Simulation summary

1. strontium niobium oxide (Sr₅Nb₄O₁₅) (#165): revPBE+D3 average volume per atom 13 A^3/atom; vs experiment: volume 13.30 Å³/atom (293 K, diffraction)
2. gold(I) iodide (AuI) (#138): BEEF-vdW (remark: it relaxed far from the starting structure) average volume per atom 42 A^3/atom; vs experiment: volume 32.48 Å³/atom (diffraction)
3. zircon terbium vanadate: rVV10 isotropic shear modulus 49.0 GPa, polycrystalline elastic modulus E 131 GPa, Poisson's ratio of a randomly oriented polycrystal 0.338, elastic stiffness constant C11 248 GPa, elastic stiffness constant C12 47.0 GPa, elastic stiffness constant C13 84.1 GPa; vs experiment: C11 240 GPa, C12 55 GPa
4. B1 calcium selenide: PET-OMATPES (a learned potential that was trained on r2SCAN), at its own relaxed structure and not DFT's average volume per atom 26 A^3/atom
5. C54-titanium disilicide: PBE+D3 isotropic shear modulus 125 GPa, polycrystalline elastic modulus E 296 GPa, Poisson's ratio of a randomly oriented polycrystal 0.186, elastic stiffness constant C11 350 GPa, elastic stiffness constant C12 29.5 GPa, elastic stiffness constant C13 87.9 GPa; vs experiment: shear modulus 116.9 GPa (single crystal, Hill average of Nakamura's measured elastic constants), Young's modulus 255.6 GPa (ceramic, 293 K, hot pressed, grain size 20-30 um), Poisson's ratio 0.188 (single crystal, Hill average of Nakamura's measured elastic constants)
6. Sr₄V₂O₄(Se₂O₅)(SeO₃)₄ (#43), structure from r2SCAN relaxation: mBJ calculated min. direct gap 3.31 eV; vs experiment: band gap 2.66 eV (powder, UV-vis diffuse reflectance)
7. V2GeC (P63/mmc): PBE0 (remark: without LO-TO splitting) ω_max(Γ) 684 1/cm
8. Pb₂Nb₂O₃(SeO₃)₄ (#15): HSE06 calculated bandgap energy 4.0 eV; vs experiment: Pb2Nb2O3(SeO3)4 (monoclinic): band gap 3.15 eV
9. hcp rhenium (#194): r2SCAN average volume per atom 15 A^3/atom; vs experiment: volume 14.71 Å³/atom (diffraction)
10. RuIn3 (P42/mnm): MS2 average volume per atom 22 A^3/atom
11. bertrandite Be₄Si₂O₇(OH)₂: PBE0 average volume per atom 9 A^3/atom; vs experiment: volume 8.94 Å³/atom (diffraction)
12. orthorhombic silicon diselenide, using the r2SCAN-rVV10 relaxed structure: mBJ calculated min. direct gap 2.59 eV
13. FeB-type TiSi (Pnma): revPBE ΔHf -0.7 eV atom⁻¹; vs experiment: formation enthalpy -39.2 kcal/mol, or -0.85 eV/atom (298 K)
14. RhAs3 (Im-3): r2SCAN cohesive energy E_coh 4.01 eV atom⁻¹
15. jamesonite Pb₄FeSb₆S₁₄: LAK (remark: it relaxed far from the starting structure) site-resolved spin magnetic moment of Fe 3.47 μB
16. tetragonal cerium dicarbide: vdW-DF3-opt2 average volume per atom 15 A^3/atom; vs experiment: volume 16.21 Å³/atom (diffraction)
17. copper hydride (CuH) (#186): RPBE elastic stiffness constant C33 140 GPa, elastic stiffness constant C44 32.6 GPa, elastic stiffness constant C66 31.3 GPa
18. tetragonal scheelite bismuth vanadate: HSE06 ΔHf -1.9 eV atom⁻¹
19. Cs₅P₅Se₁₂ (#81): r2SCAN average volume per atom 35 A^3/atom; vs experiment: volume 33.46 Å³/atom (292 K, diffraction)
20. pentavanadium trisilicide (V₅Si₃) (#140): r2SCAN lattice parameter along the a axis 9.351 Å, lattice parameter c 4.697 Å; vs experiment: a = 9.431, c = 4.756 Å (tetragonal)
21. cerium tetraboride (CeB₄) (#127): BLYP lattice parameter along the a axis 7.244 Å, lattice parameter c 4.132 Å; vs experiment: a = 7.202, c = 4.093 Å (tetragonal)
22. Y3Ga5O12 (Ia-3d): PBE+D3 isotropic shear modulus 82.2 GPa, polycrystalline elastic modulus E 211 GPa, Poisson's ratio of a randomly oriented polycrystal 0.282, elastic stiffness constant C11 263 GPa, elastic stiffness constant C12 110 GPa, elastic stiffness constant C13 110 GPa; vs experiment: shear modulus 92 GPa (garnet, single crystal, average from measured elastic constants, Brillouin scattering), Young's modulus 235 GPa (garnet, single crystal, average from measured elastic constants, Brillouin scattering), Poisson's ratio 0.28 (garnet, single crystal, average from measured elastic constants, Brillouin scattering), C11 290 GPa (garnet), C12 117.3 GPa (garnet, single crystal, 300 K)
23. CdCl2-type cobalt chloride: r2SCAN, with HSE06's ε∞ static dielectric constant ε0 5
24. lanthanum ruthenium antimonide (LaRu₄Sb₁₂) (#204): HSE06 average volume per atom 23 A^3/atom